First-principles data

| crystal | space group | system | theory | remark | result | expt. |
|---|---|---|---|---|---|---|
| Br₃ISr₂ | P4̄m2 | in the Ba₂IBr₃ lattice | HSE06+BSE | - | refractive index at 589 nm including excitonic effects 2.013 | - |
| Cu₂S₂SiTe₂Zn | C2 | +0.75% biaxial strain parallel to (001) | DFT-PBEsol | - | cell volume per atom 21.5 Å³ per atom | - |
| Pb₅Se₄Te | I4/mmm | - | BEEF-vdW | - | theoretical bandgap 0.40 eV | - |
| InOSr₃ | Pm3̄m | - | DFT-PBEsol | - | formation energy per atom -1.34 eV/atom | - |
| CsF₆GeLi | P312 | +3% biaxial strain parallel to (0001) | r²SCAN+rVV10 | - | strain energy 4.723 meV atom⁻¹; average in-plane normal stress (+ tensile, − compressive) 1.467 GPa | - |
| Fe₃O₅Sr₂ | Cmmm | - | r²SCAN+rVV10 | - | cell volume per atom 13.5 Å³ per atom | - |
| AsMg₂Sb₃Sr₄ | Cm | - | DFT-r2SCAN | - | unit-cell parameter a 17.49 Å; cell parameter along the b axis 4.664 Å; lattice parameter c 8.101 Å; ρ 4.219 g/cc; mean nearest-neighbor separation 2.970 Å; lattice parameter β (conventional cell) 90.40 ° | - |
| CuPt₂Zn | P4/mmm | - | AM05 | - | DOS near EF (about ±0.2 eV) 0.493 states/eV per atom; average electron speed at the Fermi level 5.453 10⁵ m/s | - |
| CrMo₃V₄ | Fmmm | - | DFT-HSE06 | - | formation energy per atom 0.05 eV/atom | - |
| ClCsF₆ | R3̄ | -0.8% biaxial strain parallel to (0001) | DFT-PBEsol | doubtful: two programs disagree under PBEsol | frequency of the lowest Γ-point optical mode (negative values denote imaginary frequencies) 45.05 cm⁻¹ | - |
| AsCoTe | Pmn2₁ | - | SevenNet-0 (machine-learned potential) | without LO-TO splitting | top zone-centre optical mode 228 cm⁻¹ | - |
| anti-CdCl2-type yttrium hypocarbide | - | -1.6% biaxial strain parallel to (0001) | HSE12s | - | frequency of the lowest Γ-point optical mode (negative values denote imaginary frequencies) 134.9 cm⁻¹ | - |
| Pt₃Se₅Te | R3 | - | r²SCAN+D3(BJ) | - | ρ 9.482 g/cc; mean nearest-neighbor separation 2.533 Å; unit-cell parameter a 6.556 Å; lattice parameter c 15.63 Å; mean nearest-neighbour (NN) distance of selenium for a coordination number of 3 2.528 Å; mean nearest-neighbour (NN) distance of tellurium for a coordination number of 3 2.638 Å | - |
| I₂OSr₂ | Ibam | - | DFT-PBEsol | - | static relative permittivity 10.4 | - |
| hexagonal barium dibromide | P6̄2m | +3% uniaxial strain parallel to [11̄00] | DFT (LDA) | - | cell volume per atom 31.7 Å³ per atom | unstrained BaBr2 (Pnma): volume 33.90 Å³/atom (diffraction) |
| cobalt digermanide (CoGe₂) | Fm3̄m | - | DFT-r2SCAN | - | formation energy per atom -0.02 eV/atom | - |